First-principles data

| Compound | Symmetry | Case | Method | Remark | Result | lab value |
|---|---|---|---|---|---|---|
| Co7 Ti1 | Fm-3m, no. 225 | - | MACE-MPA-0 (machine-learned potential) | without LO-TO splitting | highest zone-center phonon 272 cm⁻¹ | - |
| As1 Ta1 Y1 | I4/mmm, no. 139 | +1.5% biaxial strain in the (001) plane | r²SCAN | - | lowest optical phonon at the zone centre (negative if imaginary) 117.1 cm⁻¹ | - |
| Br2 Ge1 I1 | C2/m, no. 12 | at 8 GPa | HSE06+D3 | - | theoretical band gap 2.63 eV | - |
| Br5 K2 S1 Ta1 | I4mm, no. 107 | - | DD-r2SCANH | - | theoretical band gap 3.85 eV | - |
| Br1 Cs4 H3 | Pmmm, no. 47 | - | LDA | doubtful | electron effective mass 0.58 electron masses | - |
| Cd2 Mg1 Se3 | Cmc21, no. 36 | - | HISS | - | theoretical band gap 2.67 eV | - |
| C1 Mn3 Zn1 | Pm-3m, no. 221 | -1.2% biaxial strain in the (110) plane | r²SCAN | - | lowest optical phonon at the zone centre (negative if imaginary) 153.3 cm⁻¹ | - |
| C1 Cr1 N2 Nb2 | Immm, no. 71 | -3% biaxial strain in the (010) plane | PBEsol | - | density of states within about 0.4 eV of the Fermi level 0.479 states/eV per atom; highest zone-centre vibration of the computed cell 794.1 cm⁻¹; largest spin moment on one atom 1.766 μB; energy relative to the unstrained cell 41.51 meV/atom; mean in-plane stress, positive in tension -24.19 GPa | - |
| wurtzite gallium monophosphide | - | +1.2% biaxial strain in the (10-10) plane | r²SCAN | - | lattice constant c 6.412 Å; density 4.060 g/cm³; mean distance to the nearest neighbour 2.361 Å; shortest distance from P to its first shell of neighbours 2.361 Å; longest distance from P to its first shell of neighbours 2.390 Å; strain normal to the (10-10) plane -0.584 % | GaP (P63mc): a = 3.842, c = 6.335 Å (nanostructure, synchrotron X-ray diffraction); unstrained GaP (F-43m): density = 4.13 g/cm³ (theoretical density) |
| ordered Hg0.2Mg0.8Se0.4Te0.6 | R3m, no. 160 | - | PBEsol | - | electron effective mass 0.11 electron masses | - |
| TaCr7 | I4/mmm | - | r2SCAN+rVV10 | doubtful: a missing or small moment may come from starting with too little spin, or none | formation energy 0.27 eV per atom | - |
| barium triselenide (BaSe3) | Cmcm, no. 63 | - | rev-vdW-DF2 | - | volume 34.0 Å³ per atom | BaSe3 (P-421m): volume = 28.15 Å³/atom (diffraction) |